DFT results

## K6O2Se (space group #162)
LDA results
formation energy: -1.21 eV per atom

## Ti4HfC4 (space group #87)
HSE06 results
density of states within about 0.2 eV of the Fermi level: 0.207 states/eV per atom

## AgNCO (space group #63), ε_biax = +1.6% in the (010) plane
HSE06+D3 results
remark: doubtful: it relaxed to a cell whose proportions differ from the given one's by over 8%
calculated band gap: 3.58 eV
expt.: unstrained AgNCO (Cmcm): optical gap = 4.0 eV (optical)

## BiSbGeO5 (space group Cm)
r²SCAN results
remark: without LO-TO splitting
highest zone-center phonon: 896 cm⁻¹

## Au3BiSe4 (space group #121)
r2SCAN+rVV10 results
formation energy: 0.06 eV per atom

## Ba2As (space group #139)
r²SCAN results
density of states within about 0.2 eV of the Fermi level: 0.541 states/eV per atom

## PbGe3Si (space group #44)
PBEsol results
density of states within about 0.2 eV of the Fermi level: 0.112 states/eV per atom
shear modulus (Hill average): 29.89 GPa
Young's modulus (Hill average): 76.44 GPa
Poisson's ratio (Hill average): 0.279
longitudinal speed of sound in a polycrystal: 4.050 km/s
transverse speed of sound in a polycrystal: 2.244 km/s

## TiNi2 (space group #63)
MACE-MPA-0 (machine-learned potential) results
volume: 12.4 Å³ per atom

## Zn4SeS2Te (space group #8), uniaxial [100] strain of +2.4%
PET-OMat-S (machine-learned potential) results
remark: without LO-TO splitting
highest zone-center phonon: 271 cm⁻¹

## Ag2Cu3Al3 (space group #155)
r²SCAN results
volume: 14.3 Å³ per atom

## BaSb2O6 (space group #12)
MACE-MPA-0+D3(BJ) (machine-learned potential) results
formation energy: -2.01 eV per atom

## RbHgBiBr3Cl3 (space group #1)
HSE06+BSE results
binding energy of the lowest direct exciton: 0.940 eV
energy of the lowest bright exciton: 2.854 eV
refractive index at 589 nm with excitons: 2.173

## Cu3S2 (space group #155)
PBEsol results
lowest optical phonon at the zone centre (negative if imaginary): 123.1 cm⁻¹

## Mg3ZnO4 (space group #12), ε_biax = -0.75% in the (100) plane
r²SCAN results
volume: 9.3 Å³ per atom

## PtSi2 (space group #225)
HSE12+SOC results
volume: 15.7 Å³ per atom

## Fe2P-type Pd2Ge, ε_biax = -2% in the (0001) plane
PBEsol results
remark: without LO-TO splitting
highest zone-center phonon: 257 cm⁻¹

## MnPd2 (space group #71)
PBEsol results
remark: not the ground state
lowest optical phonon at the zone centre (negative if imaginary): 121.8 cm⁻¹

## Ni2GeO4 (space group #227), ε_biax = -2% in the (001) plane
PBEsol results
remark: without LO-TO splitting
highest zone-center phonon: 694 cm⁻¹

## Mo6AlSi (space group #200)
PBEsol results
phonon-limited resistivity at 300 K: 16.9 μΩ cm

## GdSbO4 (space group #13)
r²SCAN results
formation energy: -2.54 eV per atom

## WRh4 (space group #139)
MACE-MPA-0 (machine-learned potential) results
remark: without LO-TO splitting
highest zone-center phonon: 199 cm⁻¹

## BaCu2SiTe3Se (space group Cm)
HSE06 results
formation energy: -0.68 eV per atom

## Ba4Zr3PbO12 (space group Im-3m), +1.6% uniaxial strain along [111], other dimensions held
r2SCANh results
calculated band gap: 3.57 eV

## Ga2AlB2As5 (space group R3m)
r2SCAN0+SOC results
volume: 18.8 Å³ per atom